First-principles data

## BaCuCoF$_6$ (C2, monoclinic)
r2SCAN+U shifted to the HSE06 gap results
static refractive index n(0): 1.49
electronic part of the relative permittivity (ε$_{el}$): 2.22
index of refraction n for 589 nm light: 1.50
long-wavelength Δn: 0.035
Δn at 589 nm: 0.040
V-number: 48

## Mg$_6$BiSb (Amm2, orthorhombic)
r2SCAN+rVV10 results
remark: elastically unstable
crystallographic density D$_x$: 4.02 g/cm3

## NH4NiPO4·H2O (Pmn21)
r2SCAN+U+rVV10 shifted to the HSE06 gap results
energy at which direct absorption first reaches 1 per micrometre: 5.66 eV
theoretical excess of the optical onset over the energy gap: 0.02 eV
energy at which direct absorption first reaches 10 per micrometre: 6.10 eV
direct absorption coefficient at 589 nm: 0.00 per μm
ideal solar cell efficiency for a 0.5 μm thick absorber with direct absorption only: 0.0 %

## Cs2SeI2Br4 (I4/mmm)
r2SCAN+rVV10 results
effective mass of electrons: 0.09 m0

## Cs5OBrCl2 (Immm)
r2SCAN+rVV10 results
number of 5p electrons per cesium atom in filled states: 6.0
band center ε_5p − E$_{VBM}$ of occupied Cs states: -9.73 eV
number of 2p electrons per oxygen atom in filled states: 5.5
band center ε_2p − E$_{VBM}$ of occupied O states: -0.97 eV
number of 4p electrons per bromine atom in filled states: 5.8
band center ε_4p − E$_{VBM}$ of occupied Br states: -4.05 eV

## C$_2$HCl$_5$ (P2$_1$/c, monoclinic)
r2SCAN+rVV10 results
hole mass along the b-axis: 1.8 m0
effective mass of holes at 21° to the bc-plane normal: 2.4 m0

## CoI$_2$·2H$_2$O (P$\bar{1}$, triclinic)
r2SCAN+U+rVV10 results
separation of the two highest valence bands in the VBM spin channel: 0.51 eV

## KCdAu$_3$(CN)$_6$ (P312, trigonal)
r2SCAN meta-GGA results
DOS effective mass m$_d$* of the conduction band: 0.53 m0
effective density of states in the conduction band at 300 K: 9.8e+18 per cm³
energy separation between the two lowest conduction bands: 1.12 eV
m$_h$: 1.5 m0
m$_h$* (DOS): 2.9 m0
effective density of states in the valence band at 300 K: 1.2e+20 per cm³

## YIr$_2$Ge$_4$ (Pnma, orthorhombic)
r2SCAN meta-GGA results
theoretical energy gap including spin-orbit interaction: 0.00 eV

## In$_4$SnSe$_7$ (Pc, monoclinic)
r2SCAN+rVV10 results
electric field gradient (EFG) V$_{zz}$ at tin nuclei: -12.7 ×10²¹ V/m²
EFG asymmetry parameter η at the Sn site: 0.50

## CdZnSi$_2$As$_4$ (I$\bar{4}$, tetragonal)
r2SCAN shifted to the HSE06 gap results
static refractive index n(0): 3.24
electronic part of the relative permittivity (ε$_{el}$): 10.5
index of refraction n for 589 nm light: 3.85
long-wavelength Δn: 0.009
Δn at 589 nm: 0.071
energy at which direct absorption first reaches 1 per micrometre: 1.83 eV

## Ca$_{10}$V$_6$O$_{25}$ (P$\bar{3}$, trigonal)
r2SCAN meta-GGA results
m$_n$* parallel to the (001) plane: 6.6 m0
electron m* (∥ c): 14 m0

## SrMgZn$_2$Al$_2$ (P$\bar{3}$m1, trigonal)
r2SCAN meta-GGA results
EFG asymmetry parameter η at the Zn site: 0.00
magnitude of e²qQ/h at the Zn site: 13.7 MHz
highest ν$_{NQR}$(Zn): 4.12 MHz
electric field gradient (EFG) V$_{zz}$ at aluminum nuclei: 2.41 ×10²¹ V/m²
EFG asymmetry parameter η at the Al site: 0.00
magnitude of e²qQ/h at the Al site: 8.56 MHz

## K2RuTe3O12 (R-3m)
r2SCAN meta-GGA results
E$_f$: -1.31 eV/atom

## Rh$_5$In$_3$ (Cmmm, orthorhombic)
r2SCAN meta-GGA results
real part of the relative permittivity at 633 nm: -6.7
Im(ε) at 633 nm: 22

## LaCm$_4$N$_5$ (I4, tetragonal)
r2SCAN meta-GGA results
number of 5d electrons per lanthanum atom in filled states: 1.4
occupied La 5d band centre relative to E$_F$: -2.63 eV
number of 4f electrons per lanthanum atom in filled states: 0.2
occupied La 4f band centre relative to E$_F$: -2.10 eV
occupation number n_6d per Cm atom: 1.5
band center ε_6d − E$_F$ of occupied Cm states: -2.63 eV

## BiCmV2O8 (I-4m2)
r2SCAN meta-GGA results
electric field gradient (EFG) V$_{zz}$ at bismuth nuclei: 8.90 ×10²¹ V/m²
EFG asymmetry parameter η at the Bi site: 0.00
magnitude of e²qQ/h at the Bi site: 90.8 MHz
highest ν$_{NQR}$(Bi): 15.1 MHz

## Sc8RuSn2 (Immm)
r2SCAN meta-GGA results
total spin magnetic moment with spin-orbit coupling: 4.72 μB per formula unit

## SrCuZn$_2$ (R$\bar{3}$m, rhombohedral)
r2SCAN meta-GGA results
unscreened free-carrier plasma energy ħω_p: 6.04 eV
lowest of the three principal unscreened plasma energies: 3.15 eV
position of the lowest plasmon resonance: 10.36 eV
−ε$_1$/ε$_2$ at 633 nm: 1.0
percentage of solar radiation absorbed by an opaque slab: 31 %
daylight transmittance of a 10 nm film: 50 %

## C24H46Cl2P2Pt (P-1)
r2SCAN+rVV10 results
effective mass of electrons: 23.00 m0

## Ti$_3$AlC (Cmcm, orthorhombic)
r2SCAN meta-GGA results
G-modulus: 109 GPa
elastic modulus: 263 GPa
Poisson ratio (ν): 0.21
crystallographic density D$_x$: 4.22 g/cm3
hydrostatic bulk modulus: 148 GPa
universal anisotropic index: 0.09
measured: Ti3AlC (Pm-3m): shear modulus = 83.4 GPa (powder), Young's modulus = 208.9 GPa (powder), Poisson's ratio = 0.25 (powder), bulk modulus = 140.4 GPa (powder)

## CsSrAlSe$_3$ (Cmcm, orthorhombic)
r2SCAN + spin-orbit coupling results
valence-band spin splitting Δ$_v$: 0.00 meV
valence-band spin-splitting coefficient α: 0.00 eV Å
spin splitting Δ$_{CB}$: 0.00 meV
linear spin-splitting coefficient of the conduction band: 0.00 eV Å

## Cs$_3$Hg$_2$CdF$_9$ (P$\bar{3}$m1, trigonal)
r2SCAN + spin-orbit coupling results
valence-band spin splitting Δ$_v$: 0.00 meV
valence-band spin-splitting coefficient α: 0.00 eV Å
spin splitting Δ$_{CB}$: 0.00 meV
linear spin-splitting coefficient of the conduction band: 0.00 eV Å

## PtTe$_2$I (C2/m, monoclinic)
r2SCAN+rVV10 results
real part of the relative permittivity at 633 nm: 9.9
Im(ε) at 633 nm: 21